First-principles data

[r2SCAN+D3(BJ)] xenon [Fmmm]: volume = 68 A^3/atom
[r²SCAN] CVMo [P3m1]: volume = 12 A^3/atom
[MACE-MPA-0 (machine-learned potential)] Sr4Au2O [P21/m]: volume = 33 A^3/atom
[PET-OMat-S (machine-learned potential)] cobalt antimonide (Co3Sb) [Pm-3m]: volume = 13 A^3/atom
[SevenNet-l3i5 (machine-learned potential)] ZrV2CrC4 [R3m]: volume = 10 A^3/atom
[PET-MAD-S 1.6 (machine-learned potential)] lutetium niobium vanadium oxide (Lu2NbVO8) [C2], P = 3 GPa: volume = 11 A^3/atom
[mBEEF] Ba-Pb compound BaPb3 [Pm-3m]: volume = 33 A^3/atom
[HSE] Mg-Sc-Ni compound Mg4Sc5Ni [P4/mmm], ε_[001] = +1%, uniaxial: volume = 22 A^3/atom
[HSE06+D3(BJ)] SbI2 [C2/m]: volume = 37 A^3/atom
[GGA-PBEsol] Ni-Cu-Al compound NiCu4Al5 [P3m1]: volume = 13 A^3/atom
[r2SCAN+rVV10] TiMo3S2Te6 [P3m1]: volume = 24 A^3/atom
[r²SCAN] Sr-Ag compound Sr5Ag [P4/mmm], biaxial ε_∥ = +1%, (100) plane: volume = 47 A^3/atom
[rVV10] tantalum nickel telluride (TaNiTe5) [Cmcm]: volume = 28 A^3/atom
[BLYP] La-Co-Ir compound LaCoIr [Imma]: volume = 19 A^3/atom
[r²SCAN] scandium titanium carbide (Sc3TiC2) [P63/mmc], P = 6 GPa: volume = 16 A^3/atom
[SevenNet-0 (machine-learned potential)] yttrium selenide (Y3Se2) [R-3m]: volume = 27 A^3/atom
[SevenNet-l3i5 (machine-learned potential)] Mo-Co compound MoCo3 [R-3m]: volume = 12 A^3/atom [experiment: MoCo3 (P63/mmc): volume = 11.69 Å³/atom (diffraction)]
[optPBE-vdW] C3S8 [P-1], P = 6 GPa: volume = 17 A^3/atom [experiment: C3S8 (P-1) at ambient pressure: volume = 20.98 Å³/atom (diffraction)]
[GGA-PBEsol] CsCo2Se2 [I4/mmm]: volume = 21 A^3/atom
[r2SCAN+D3(BJ)-ATM] C4H6N4O3Se2 [P-1], biaxial ε_∥ = -0.8%, (100) plane: volume = 11 A^3/atom
[r2SCAN-L] CdHg4SeTe4 [Imm2]: volume = 35 A^3/atom
[mBEEF] Fr3KBrCl3 [Amm2]: volume = 44 A^3/atom
[r²SCAN] InAl3N2As2 [R3m]: volume = 17 A^3/atom
[MACE-MPA-0 (machine-learned potential)] Hf3InP [Cmcm]: volume = 21 A^3/atom
[PET-MAD-S 1.6 (machine-learned potential)] C [Fd-3m]: volume = 6 A^3/atom [experiment: volume = 5.67 Å³/atom (313 K, diffraction)]
[r²SCAN] zirconium cobalt phosphide (ZrCo6P4) [P-6m2]: volume = 11 A^3/atom
[vdW-DF3-opt2] NbZrSTe3 [P3m1]: volume = 26 A^3/atom
[HSE06+D3] TeSe [P1]: volume = 32 A^3/atom
[PET-OMat-S+D3(BJ) (machine-learned potential)] KNaBeGeCl6 [R3], +1% biaxial strain in the (0001) plane: volume = 27 A^3/atom
[rVV10] CTe2 [P42/mnm], at 1.5 GPa: volume = 31 A^3/atom
[GGA-PBEsol] IrNi6Cu5 [Immm]: volume = 11 A^3/atom
[GGA-PBEsol] Y-Pd-Ag compound Y3PdAg2 [P4/mmm]: volume = 22 A^3/atom